Simulation summary

ScIn2Al2N5 (space group R3m) (R3m order with 20% unlike pairs) was studied in GGA-PBEsol, where its volume equals 13.2 Å³ per atom.

C$_2$H$_6$Cl$_5$SeTa (space group Cmc2$_1$) (under 2 GPa pressure) was studied in rVV10, where its volume equals 15.3 Å³ per atom.

the Pt-Ni compound PtNi (space group R$\bar{3}$m) was studied in r²SCAN, where its volume equals 13.4 Å³ per atom.

Within SCAN+rVV10, C$_{18}$H$_{10}$F$_2$N$_2$O$_4$ (space group P2$_1$/c) is found to have a volume of 9.2 Å³ per atom. Experimentally, C18H10F2N2O4 (P21/c) has a volume of 10.41 Å³/atom (293 K, diffraction).

Within PET-OMat-S (machine-learned potential), the La-Co-In compound LaCoIn$_6$ (space group P4/mmm) is found to have a volume of 24.8 Å³ per atom.

Within rVV10, Kr (space group Fm$\bar{3}$m) ((111) plane strained biaxially by +2%) is found to have a volume of 43.4 Å³ per atom.

MgAg$_2$SnTe$_3$Se (space group Ama2) was studied in r²SCAN, where its volume equals 32.0 Å³ per atom.

Within r²SCAN, the ruthenium niobium carbide Ru$_2$Nb$_2$C$_3$ (space group C2/m) ((010) plane strained biaxially by +2%) is found to have a volume of 12.2 Å³ per atom.

the magnesium gold tin selenide MgAu$_2$SnSe$_4$ (space group I$\bar{4}$) was studied in PBEsol+SOC, where its volume equals 26.4 Å³ per atom.

NaBrF$_2$ (space group R$\bar{3}$m) ((0001) plane strained biaxially by -3.6%) was studied in r²SCAN, where its volume equals 17.0 Å³ per atom.

the zirconium gold sulfide ZrAu$_3$S$_4$ (space group P$\bar{4}$3m) was studied in OFR2, where its volume equals 25.6 Å³ per atom.

scheelite-type SrWO$_4$ was studied in r²SCAN, where its volume equals 14.8 Å³ per atom.